compound, space group, case, method, result, measured
ordered KMgSb0.75P0.25, I4mm, -, PBEsol, arithmetic mean of the Voigt and Reuss shear moduli 15.81 GPa; modulus of elasticity (Hill average) 38.99 GPa; maximum zone-centre phonon frequency ω_max of the modelled cell 295.5 cm⁻¹; enthalpy of mixing ΔH_mix from the P4/nmm end members KMgSb and KMgP 14.11 meV/atom; Poisson's ratio (Voigt–Reuss–Hill average) 0.233; polycrystalline longitudinal sound velocity 3.878 km s⁻¹, -
hawleyite (CdS), -, -, PBEsol, arithmetic mean of the Voigt and Reuss shear moduli 17.50 GPa; modulus of elasticity (Hill average) 47.94 GPa; elastic stiffness constant C11 74.11 GPa; elastic stiffness constant C12 54.85 GPa; elastic stiffness constant C44 26.08 GPa, "CdS (P63mc): Young's modulus 45 GPa; CdS (hexagonal, P63mc): shear modulus 15 GPa (polycrystal, 293 K)"
RhIrAgCu, P3m1, -, PET-MAD-S 1.6 (machine-learned potential), arithmetic mean of the Voigt and Reuss shear moduli 80.06 GPa; modulus of elasticity (Hill average) 208.1 GPa; elastic stiffness constant C11 330.1 GPa; elastic stiffness constant C12 124.4 GPa; elastic stiffness constant C13 94.12 GPa; elastic stiffness constant C33 282.0 GPa, -
AgAl3, Pm-3m, -, PET-OMAD-S (machine-learned potential), arithmetic mean of the Voigt and Reuss shear moduli 33.16 GPa; modulus of elasticity (Hill average) 88.70 GPa; maximum zone-centre phonon frequency ω_max of the modelled cell 274.0 cm⁻¹; mixing energy relative to Al and Ag in the Fm-3m structure 27.16 meV/atom; Poisson's ratio (Voigt–Reuss–Hill average) 0.337; polycrystalline longitudinal sound velocity 5.308 km s⁻¹, -
N4ScZr3, Pm-3m, -, PET-OMAD-S (machine-learned potential), arithmetic mean of the Voigt and Reuss shear moduli 155.2 GPa; modulus of elasticity (Hill average) 382.2 GPa; maximum zone-centre phonon frequency ω_max of the modelled cell 527.2 cm⁻¹; enthalpy of mixing ΔH_mix from the Fm-3m end members ZrN and ScN -30.08 meV/atom; Poisson's ratio (Voigt–Reuss–Hill average) 0.232; polycrystalline longitudinal sound velocity 8.139 km s⁻¹, -
AgCu2Ni, P4/mmm, -, MACE-MPA-0 (machine-learned potential), arithmetic mean of the Voigt and Reuss shear moduli 48.00 GPa; modulus of elasticity (Hill average) 128.1 GPa; elastic stiffness constant C11 169.3 GPa; elastic stiffness constant C12 103.1 GPa; elastic stiffness constant C13 116.9 GPa; elastic stiffness constant C33 149.3 GPa, -
rock-salt CsF, Fm-3m, -, PBE, arithmetic mean of the Voigt and Reuss shear moduli 9.53 GPa; modulus of elasticity (Hill average) 24.80 GPa; elastic stiffness constant C11 37.43 GPa; elastic stiffness constant C12 12.57 GPa; elastic stiffness constant C44 7.97 GPa; Poisson's ratio (Voigt–Reuss–Hill average) 0.302, "shear modulus 9.61 GPa (NaCl structure, polycrystal, 298 K, Voigt-Reuss-Hill average of single-crystal constants, from single-crystal elastic constants), Young's modulus 25.41 GPa (NaCl structure, polycrystal, 298 K, Voigt-Reuss-Hill average of single-crystal constants, from single-crystal elastic constants), C11 44.06 GPa (NaCl structure, single crystal, 298 K, adiabatic, ultrasonic), C12 13.8 GPa (NaCl structure, single crystal, 298 K, adiabatic, ultrasonic), C44 7.75 GPa (300 K), Poisson's ratio 0.318 (Voigt-Reuss-Hill average of Haussühl's measured elastic constants)"
cubic InP, F-43m, -0.75% biaxial strain in the (111) plane, PBEsol, arithmetic mean of the Voigt and Reuss shear moduli 31.99 GPa; modulus of elasticity (Hill average) 83.26 GPa; strain energy E_s 1.250 meV/atom; average in-plane stress (tensile positive) -1.058 GPa; Poisson's ratio (Voigt–Reuss–Hill average) 0.301, "InP (zincblende, F-43m): Poisson's ratio 0.369 (single crystal, 300 K, stress and transverse strain within {111} plane, from measured elastic constants, ultrasonic wave velocities); unstrained InP (F-43m): shear modulus 34 GPa, Young's modulus 86 GPa"
defect chalcopyrite Al2HgSe4, I-4, -, PET-OMAD-S (machine-learned potential), arithmetic mean of the Voigt and Reuss shear moduli 19.49 GPa; modulus of elasticity (Hill average) 49.44 GPa; elastic stiffness constant C11 51.56 GPa; elastic stiffness constant C12 22.98 GPa; elastic stiffness constant C13 29.77 GPa; elastic stiffness constant C33 52.88 GPa, -
NaCl-type SeSr, -, at 8 GPa, PBEsol, arithmetic mean of the Voigt and Reuss shear moduli 37.22 GPa; modulus of elasticity (Hill average) 96.35 GPa; elastic stiffness constant C11 191.0 GPa; elastic stiffness constant C12 21.59 GPa; elastic stiffness constant C44 19.87 GPa, -
wurtzite MgTe, -, -, PBEsol, arithmetic mean of the Voigt and Reuss shear moduli 11.13 GPa; modulus of elasticity (Hill average) 30.31 GPa; elastic stiffness constant C11 52.57 GPa; elastic stiffness constant C12 31.04 GPa; elastic stiffness constant C13 26.26 GPa, -
antifluorite Na2Te, -, -, PBEsol, arithmetic mean of the Voigt and Reuss shear moduli 11.56 GPa; modulus of elasticity (Hill average) 29.13 GPa; elastic stiffness constant C11 34.35 GPa; elastic stiffness constant C12 13.13 GPa; elastic stiffness constant C44 12.24 GPa, -
rocksalt HK, -, -, PET-OMAD-S (machine-learned potential), arithmetic mean of the Voigt and Reuss shear moduli 10.78 GPa; modulus of elasticity (Hill average) 25.75 GPa; elastic stiffness constant C11 30.97 GPa; elastic stiffness constant C12 5.63 GPa; elastic stiffness constant C44 9.67 GPa; Poisson's ratio (Voigt–Reuss–Hill average) 0.195, -
hexagonal diamond Si, -, -, PBEsol, arithmetic mean of the Voigt and Reuss shear moduli 60.17 GPa; modulus of elasticity (Hill average) 148.7 GPa; elastic stiffness constant C11 184.6 GPa; elastic stiffness constant C12 55.18 GPa; elastic stiffness constant C13 38.43 GPa, "Si (Fd-3m): shear modulus 66.7 GPa (298 K, Voigt-Reuss-Hill average); Si (phase not stated): Young's modulus 164 GPa (polycrystal, indentation modulus, as-grown fluidized-bed granules, nanoindentation)"
ordered Sn0.25Si0.75, P-4m2, -, PBEsol, arithmetic mean of the Voigt and Reuss shear moduli 45.95 GPa; modulus of elasticity (Hill average) 114.7 GPa; maximum zone-centre phonon frequency ω_max of the modelled cell 452.6 cm⁻¹; mixing energy relative to Sn and Si in the Fd-3m structure 114.4 meV/atom; Poisson's ratio (Voigt–Reuss–Hill average) 0.247; polycrystalline longitudinal sound velocity 6.146 km s⁻¹, -
CdSe, Cmc21, -, PBEsol, arithmetic mean of the Voigt and Reuss shear moduli 14.89 GPa; modulus of elasticity (Hill average) 40.79 GPa; Poisson's ratio (Voigt–Reuss–Hill average) 0.370; polycrystalline longitudinal sound velocity 3.581 km s⁻¹; transverse wave speed c_T in a polycrystalline solid 1.627 km s⁻¹; θ_D from the mean sound velocity 179.3 K, "CdSe (P63mc): shear modulus 15.29 GPa (polycrystal, 295 K, from pulse-echo speeds of sound), Young's modulus 42 GPa, Poisson's ratio 0.37, longitudinal speed of sound 3.57 km/s (single crystal, low temperature, resonant Brillouin scattering), transverse speed of sound 1.622 km/s (polycrystal, 295 K, ultrasonic pulse-echo), Debye temperature 180 K"